First-principles data

formula; space group; theory; V/N [Å3/atom]; measured
Ta2Nb3Mo2; R-3m; DFT (r2SCAN); 17.2; -
Ca₄Al₅Ge₆; Cmc2₁; DFT (r2SCAN); 21.6; -
C₁₅H₁₄N₃O₂Pd; P-1; r2SCAN+rVV10; 9.6; -
ScMo₃Fe₈; P3m1; DFT (r2SCAN); 13.3; -
NaH₂Cl₃; P2₁/m; r2SCAN+rVV10; 20.1; -
Sr2Au3InSn4; P-4m2; DFT (r2SCAN); 25.8; -
Ca₂LaGe₄; Immm; DFT (r2SCAN); 24.2; -
Y₃CoGa₃Sn₂; P-62m; DFT (r2SCAN); 21.5; -
ScNiRuSi₂; I-4m2; DFT (r2SCAN); 14.6; -
copper monoxide (CuO); I4/m; r2SCAN+U; 11.5; CuO (C2/c): volume = 10.13 Å³/atom (diffraction)
AcPdSi3; I4mm; DFT (r2SCAN); 19.3; -
UMn2Ge2; I4/mmm; DFT (r2SCAN); 18.2; volume = 17.12 Å³/atom (diffraction)
kappa-phase Zr₉Mo₄Co; -; DFT (r2SCAN); 20.1; -
NiPtBi₆; C2/m; r2SCAN+rVV10; 28.4; -
ruthenium tribromide (RuBr₃); Pmmn; r2SCAN+rVV10; 26.5; volume = 26.69 Å³/atom (298 K, diffraction)
Li₄NiWO₆; C2; r2SCAN+U; 8.9; -
Pd7AuAs2; I4/mmm; DFT (r2SCAN); 16.2; -
Mg₂MnAu₉; P4/mmm; DFT (r2SCAN); 17.2; -
CaCu6Si2; P4/mmm; DFT (r2SCAN); 14.1; -
SnVCl₆; P-31c; r2SCAN+U+rVV10; 24.9; -
PdAg₅Au₄; P4/mmm; DFT (r2SCAN); 17.1; -
AgV6O15; Cm; r2SCAN+U; 11.8; -
MgCr₂O₂(PO₄)₂; Fddd; r2SCAN+U; 10.2; -
CaAgBiSe₃; P2₁/m; r2SCAN+rVV10; 25.5; -
La₂ScRh₄Sb₃; P-4m2; DFT (r2SCAN); 21.6; -
C10H18Cl2N2O4Zn; C2/c; r2SCAN+rVV10; 9.3; -
LiTlPaS₃; Cmcm; DFT (r2SCAN); 25.2; -
Y₂Ir₂Ga; C2/c; DFT (r2SCAN); 20.3; -
NaAg2PtCl8; P2/m; r2SCAN+rVV10; 23.2; -
SmScGe₂O₇; C2; DFT (r2SCAN); 13.3; -
TmRh3B; Pm-3m; DFT (r2SCAN); 14.2; volume = 14.24 Å³/atom (diffraction)
La₂Ni₂AsP; P-6m2; DFT (r2SCAN); 19.9; -